r2SCAN-L run on CoPt in R3̄m, rhombohedral, at p = 9 GPa finished: density of states within about 0.2 eV of the Fermi level = 0.961 states/eV per atom, mean Fermi velocity = 4.110 10⁵ m/s, spin polarisation near the Fermi level = -63.73 %, largest spin moment on one atom = 1.896 μB [observed: CoPt (P4/mmm) at ambient pressure: ordered moment 1.7 μB (powder, for Co, neutron diffraction)]
rev-vdW-DF2 run on HgMnH₆ in C2/m, monoclinic finished: volume = 10.2 Å³/atom
r²SCAN run on monoclinic silver carbonate finished: shortest distance from C to its first shell of neighbours = 1.288 Å, longest distance from C to its first shell of neighbours = 1.302 Å
GW (G0W0 from PBEsol) run on SbGa₃Se₄Te₂ in Cm, monoclinic, +1.6% strain along [100], no Poisson relaxation finished: calculated smallest direct gap = 1.817 eV